Simulation summary

Formula & Symmetry & Method & K$_{0}$ [GPa] & measured \\
\hline
CaNi3Al2 & P6/mmm & r2SCAN & 116 & - \\
hexagonal lithium peroxide & P6$_{3}$/mmc & r2SCAN+rVV10 & 84 & bulk modulus = 94.77 GPa (powder, synchrotron XRD in a diamond anvil cell to 57 GPa) \\